Calculated properties

| compound | space group | case | method | remark | result | observed |
|---|---|---|---|---|---|---|
| L12 SnNi<sub>3</sub> | Pm-3m | - | HSE06 | - | computed band gap E<sub>g</sub> 0.0 eV | SnNi3 (P63/mmc): band gap = 0 eV (a metal, no gap) |
| InGa<sub>3</sub>Al<sub>2</sub>N<sub>6</sub> | C222 | -1% biaxial strain in the (001) plane | r²SCAN | without LO-TO splitting | highest-frequency Γ mode without LO–TO splitting 735 cm-1 | - |
| MnSe<sub>2</sub> | Cmmm | - | r²SCAN | doubtful: it includes the strain energy of another functional's geometry | formation energy per atom -0.4 eV/atom | MnSe2 (Pa-3): formation enthalpy = -40 kcal/mol |
| AgInTeS | I212121 | +2% uniaxial strain along [100] | PET-MAD-S 1.6+D3(BJ) (machine-learned potential) | - | elastic strain energy 0.614 meV per atom; longitudinal stress in uniaxial tension (+) or compression (−) 0.360 GPa | - |
| Al7N2P2As3 | Cm | - | HSE06 | doubtful | electron band mass 0.31 m_0 | - |
| CrMn2Br6 | C2/m | - | B1WC | - | max. atomic spin moment m<sub>s</sub> 4.521 Bohr magnetons | - |
| MnTiSb<sub>2</sub> | P-3m1 | - | PET-OMat-S (machine-learned potential) | - | formation energy per atom -0.2 eV/atom | - |
| Cs<sub>2</sub>Rb<sub>2</sub>TeSe | Imma | - | MACE-MPA-0 (machine-learned potential) | - | formation energy per atom -1.1 eV/atom | - |
| AgNi<sub>3</sub>Cu<sub>3</sub>Al | R3m | - | HSE06 | - | formation energy per atom 0.0 eV/atom | - |
| Sc<sub>3</sub>As<sub>2</sub>Se | P-3m1 | - | MVS | - | R at 589 nm 29.73 %; n(589 nm) 2.999; imaginary part of the refractive index at 589 nm 1.039; n(193 nm) 1.726; imaginary part of the refractive index at 193 nm 1.582 | - |
| BaPdPt<sub>2</sub>O<sub>6</sub> | Cmmm | - | MACE-MPA-0 (machine-learned potential) | - | lowest optical phonon frequency at Γ (imaginary shown as negative) 71.75 cm-1 | - |
| CaO<sub>2</sub> | Pna2<sub>1</sub> | - | PBEsol | doubtful | electron band mass 1.94 m_0 | - |
| MnB4 | Immm | spins parallel | HSE06 | - | total magnetic moment per atom 0.1 μB/atom | - |
| KTaO<sub>3</sub> | Pm-3m | +1.5% shear strain between [110] and [001] | vdW-DF2 | - | computed smallest direct gap 2.704 eV | unstrained KTaO3 (Pm-3m): smallest direct gap = 4.15 eV (295 K, spectroscopic ellipsometry) |
| YScNb<sub>2</sub>Si<sub>2</sub> | Ima2 | - | r²SCAN | - | formation energy per atom -0.7 eV/atom | - |
| GdCo<sub>2</sub>Ge<sub>2</sub> | I4/mmm | +3% shear strain between [001] and [100] | PBEsol | doubtful: the result may have an error that comes from the set-up or the analysis | max. atomic spin moment m<sub>s</sub> 7.027 Bohr magnetons | - |
| AlSe2 | P1 | - | OFR2 | doubtful: it includes the strain energy of another functional's geometry | formation energy per atom -0.7 eV/atom | - |
| C<sub>18</sub>H<sub>14</sub>O<sub>2</sub>S<sub>2</sub> | P-1 | at 2 GPa | r²SCAN+D3(BJ) | - | lowest optical phonon frequency at Γ (imaginary shown as negative) 65.51 cm-1 | - |
| KTe | Pbam | - | HSE06 | - | computed smallest direct gap 1.593 eV | - |
| ScMnFe<sub>2</sub>C | P4/mmm | - | LDA | doubtful | lowest optical phonon frequency at Γ (imaginary shown as negative) 149.8 cm-1 | - |
| Cd<sub>5</sub>S<sub>2</sub>Se<sub>2</sub>Te | C2/m | - | HSE06 | doubtful: it includes the strain energy of another functional's geometry | formation energy per atom -0.6 eV/atom | - |
| CsCl-type PdAl | - | +1.6% biaxial strain in the (001) plane, other dimensions held | PBEsol | - | DOS within ~0.2 eV of E<sub>F</sub> 0.322 states/eV per atom; average band velocity magnitude at E<sub>F</sub> 10.40 10⁵ m/s; elastic strain energy 7.406 meV per atom; mean in-plane stress (negative in compression) 5.183 GPa | - |
| Pt<sub>6</sub>FeIr | P-3m1 | - | MACE-MPA-0 (machine-learned potential) | - | c<sub>44</sub> 44.15 GPa; polycrystalline Poisson's ratio ν (Hill average) 0.368; speed of sound (longitudinal, polycrystalline) 4.183 km s⁻¹; polycrystalline transverse sound velocity 1.913 km s⁻¹; Debye temperature Θ<sub>D</sub> from the average sound velocity 259.2 K | - |
| Al5InN6 | P2/m | - | HSEsol | - | computed smallest direct gap 4.942 eV | - |